DFT results

cubic TaN
functional: DFT-r2SCAN
atomic volume: 11 Å^3/atom
experimental value: TaN (P6/mmm): volume = 11.28 Å³/atom (diffraction)

hexagonal Mn3Ge
functional: DFT-r2SCAN
atomic volume: 14 Å^3/atom

perovskite GaGdO3
functional: DFT-r2SCAN
atomic volume: 11 Å^3/atom

Rh4Co5 (I4/mmm)
functional: DFT-r2SCAN
atomic volume: 13 Å^3/atom